[r²SCAN] Hf3Al2(310) surface (space group P42/mnm): work function = 3.96 eV
[r²SCAN] Ba2ZnTeO6(11-1) surface (space group C2/m): ionization potential = 4.71 eV
[perturbation theory (r2SCAN)] ordered Cd0.8Zn0.2Te (space group R3m): electronic permittivity, as AMSET was given it = 7.6
[r²SCAN] Na4SnO3 (space group Cc), (10-1) surface: surface energy = 0.52 J/m2
[r²SCAN] TiP-type hafnium phosphide(10-11) surface: surface energy = 1.66 J/m2
[r²SCAN] Zr2Sb3 (space group R-3): bulk modulus = 43 GPa
[HSE] ZnAlAsSe (space group R3m): calculated band gap = 2.47 eV
[r2SCAN+U] Bi17W3O33 (space group P1): volume = 16.1 Å³/atom
[HSE] GaAl2N3 (space group Cmc21): calculated least direct gap = 4.80 eV, density = 4.29 g/cm³, energy above competing phases = 2 meV/atom [measured: GaAl2N3 (alloy, P63mc): band gap = 4.87 eV (film, optical transmittance and reflectance)]
[r2SCAN+D4] Sc2GeCl2 (space group R-3m): density = 3.43 g/cm³, energy above competing phases = -18 meV/atom, states at Fermi level = 0.12 per eV per atom
[r²SCAN] GdFe5Si3 (space group P4/mmm): volume = 13.8 Å³/atom
[r2SCAN, with independent particles] Sc3SiC (space group Pm-3m): film's extinction coefficient k at 365 nm = 2.59, film's refractive index n at 365 nm = 3.36
[HSE06 with spin-orbit coupling where it matters] Cd3PI2Cl (space group Pm), carriers: both: electron effective mass = 0.22 m_e
[r2SCAN, with HSE06's ε∞] Ti2Si2O7 (space group C2/m): highest vibration at Γ, with the longitudinal shift = 1253 cm⁻¹
[r²SCAN] SrRu2O6 (space group P-31m): formation energy = -1.67 eV/atom
[r2SCAN+rVV10] AgIn2AsTe2 (space group I-4m2): calculated least direct gap = 0.12 eV